Calculations on a (10-11) film of Mo2O3 (about 10 Å thick) with HSE06 hybrid DFT yield a computed band gap of 0.00 eV.

Calculations on Rb2VCl3F(100) surface [Immm] (film thickness 10.5 Å) with HISS (remark: not the ground state) yield a computed band gap of 3.67 eV.

With HSE06 hybrid DFT, we obtain for Sn2Ge4TeS5 [Pm] a computed band gap of 0.36 eV.

Calculations on HfZrTi2S4Se4 [C2/m] with HSEsol yield a computed band gap of 0.40 eV.

Calculations on Y2ZnAl(110) surface [P4/mmm] (film thickness 5.0 Å) with HSE06 hybrid DFT yield a computed band gap of 0.00 eV.

With WC, we obtain for MgCd3Sn2O8 [Pm] a computed band gap of 0.94 eV.

Calculations on Sr2MgSn [Fm-3m] with HISS yield a computed band gap of 0.00 eV.

Calculations on BaZnGa [P63/mmc] with rev-vdW-DF2 yield a computed band gap of 0.00 eV.

With r2SCAN meta-GGA, we obtain for Li2CaAg2P2 [R-3m] a computed band gap of 0.00 eV.

Calculations on an ultrathin sheet of CaHI [P4/nmm] (N = 3 layers) with DFT-LDA (remark: doubtful: the result may owe much to the strain of another method's geometry) yield a computed band gap of 3.22 eV.

Calculations on HgBiAs(11-20) surface [P3m1] (film thickness 6.1 Å) with HSE06 hybrid DFT yield a computed band gap of 0.83 eV.

Calculations on Ba2LuScAu2Te6 [C2/m] with HSE06 hybrid DFT yield a computed band gap of 0.93 eV.

With DFT (PBEsol), we obtain for perovskite SrIrO3(001) surface (film thickness 5.5 Å) a computed band gap of 0.00 eV. As measured, bulk SrIrO3 (Pnma) has a band gap of 0 eV (a metal, no gap).

Calculations on Lu2BiO2 [I4/mmm] with HSEsol yield a computed band gap of 0.00 eV. Experiment gives Lu2BiO2 (I4/mmm) a band gap of 0 eV (ThCr2Si2 type, a metal, no gap).

With HSE06 hybrid DFT, we obtain for a sheet of Tl2ZrBr6 [R-3] (3 layers) a computed band gap of 3.64 eV.

With vdW-DF3-opt2, we obtain for Ag4CuS2(0001) surface [R-3m] (film thickness 21.3 Å) a computed band gap of 0.00 eV.

Calculations on Co2Ni7(11-20) surface [P-31m] (film thickness 8.5 Å) with HSE06 hybrid DFT yield a computed band gap of 0.00 eV.

With HSE06 hybrid DFT, we obtain for a (110) surface slab of Pt3Ag7 (film thickness ~9 Å, {111}-oriented with respect to the parent cubic axes, Au in place of the outermost Ag) a computed band gap of 0.00 eV.

With HSE06 hybrid DFT, we obtain for Ca4Mg6Zn3In [P1] a computed band gap of 0.00 eV.

Calculations on FrSnTe3 [P-1] with r2SCAN meta-GGA yield a computed band gap of 1.08 eV.

With HISS, we obtain for a (10-10) surface slab of Sc2InN (≈14-Å-thick layer, indices in the ordered crystal's lattice basis) a computed band gap of 0.00 eV.

Calculations on ZrS2(100) surface [P21/m] (film thickness 19.2 Å) with HISS yield a computed band gap of 2.39 eV. In experiments on bulk ZrS2 (P-3m1), the band gap is 1.78 eV (single crystal, optical absorption).

Calculations on Nb4VIr5 [P4/mmm] with r2SCAN meta-GGA yield a computed band gap of 0.00 eV.

With rev-vdW-DF2, we obtain for SrRh2As2 [P21/c] a computed band gap of 0.00 eV.

Calculations on AgPbSeF(101) surface [P4/nmm] (film thickness 11.2 Å) with HISS yield a computed band gap of 2.10 eV.

With BEEF-vdW, we obtain for Ti2Nb4Ni9 [Cm] a computed band gap of 0.00 eV.

Calculations on Cd3S2Te(100) surface [Imm2] (film thickness 4.3 Å) with HSE06 hybrid DFT yield a computed band gap of 2.99 eV.

Calculations on a sheet of Bi2In2Sb2Te9 [Cm] (1 layer) with rVV10 yield a computed band gap of 0.28 eV.

With HISS+SOC, we obtain for BaSrF2 [R-3m] a computed band gap of 0.00 eV.

With HSEsol, we obtain for the (111) surface of CuSn2 [Fm-3m] (14.8 Å film) a computed band gap of 0.00 eV.

Calculations on Si2CGe [Cm] with r2SCAN meta-GGA yield a computed band gap of 0.00 eV.

With DFT (PBEsol), we obtain for HfZrSn(001) surface [Pnma] (film thickness 13.6 Å) a computed band gap of 0.00 eV.